First-principles data

Task: estimate the HSEsol result for orthorhombic ordered PbS0.6Se0.4 (space group No. 71).
Answer: theoretical min. direct gap 0.796 eV

In the lab, CdI2 (P63mc) shows a smallest direct gap of 3.8 eV (at an unstated temperature, by optical reflectivity, on a single crystal).
Q: What does HSE06+D3(BJ) give for a two-dimensional crystal of 6H-CdI2 (space group No. 164) (2-layer)?
A: The theoretical min. direct gap is 3.504 eV.

Task: estimate the DFT-PBE result for the (100) face of orthorhombic ordered In0.6Ga0.4P0.2As0.8 (space group No. 44) (film thickness 4.2 Å).
Answer: theoretical min. direct gap 1.194 eV

Experimentally, bulk SiC (cubic, F-43m) has a smallest direct gap of 6.0 eV (300 K).
Task: estimate the PBE+D3(BJ) result for the (110) face of zinc-blende SiC (H-capped slab of thickness 7.7 Å).
Answer: theoretical min. direct gap 2.184 eV

In experiments on Sb2S3 (Pnma), the smallest direct gap is 1.72 eV (single crystal, direct, optical absorption).
Task: estimate the r2SCAN+rVV10 result for Sb2S3 (space group Pnma).
Answer: theoretical min. direct gap 1.327 eV

Task: estimate the revPBE+D3(BJ) result for monoclinic ordered GeAs0.5P0.5 (space group No. 8).
Answer: theoretical min. direct gap 0.430 eV

Task: estimate the AM05 result for the (110) face of tetragonal NaC (space group No. 142) (film thickness 7.1 Å).
Answer: theoretical min. direct gap 3.518 eV

Task: estimate the DFT-HSE06 result for the (100) face of tetragonal BaCdPF (space group No. 129) (film thickness 13.1 Å).
Answer: theoretical min. direct gap 1.812 eV

As measured, GaP0.6As0.4 (alloy, F-43m) has a smallest direct gap of 2.16 eV (polycrystal, 1e+17 carriers per cm³, 300 K, electroreflectance).
Q: What does DFT-r2SCAN give for the (11-20) face of rhombohedral ordered GaP0.6As0.4 (space group No. 160) (film thickness 5.9 Å)?
A: The theoretical min. direct gap is 0.826 eV.

Q: What does DFT-PBEsol give for a thin (110)-oriented layer of ZrSnS4 (thickness ≈ 8 Å, indexed as {100} in the underlying cubic cell, Te substituted for the outermost S)?
A: The theoretical min. direct gap is 0.296 eV.

Experiment gives bulk Y2O3 (Ia-3) a band gap of 5.6 eV (approximate).
Task: estimate the PBE0@PBE result for the (010) surface of Y2O3 (space group Pccn) (18.2 Å film).
Answer: theoretical min. direct gap 4.286 eV

As measured, bulk LiCl (rock salt, Fm-3m) has a band gap of 9.4 eV (mostly low-temperature values).
Q: What does DFT-PBEsol give for the (001) face of rock-salt LiCl (film thickness 10.2 Å)?
A: The theoretical min. direct gap is 5.946 eV.